DFT results

r2SCAN run on AgBe15Ge16P32 (space group P-4) finished: atomic volume = 17.7 Å³ per atom
r2SCAN+rVV10 run on Cs2NaVO4 (space group P21/m) finished: atomic volume = 18.9 Å³ per atom [observed: volume = 20.14 Å³/atom (diffraction)]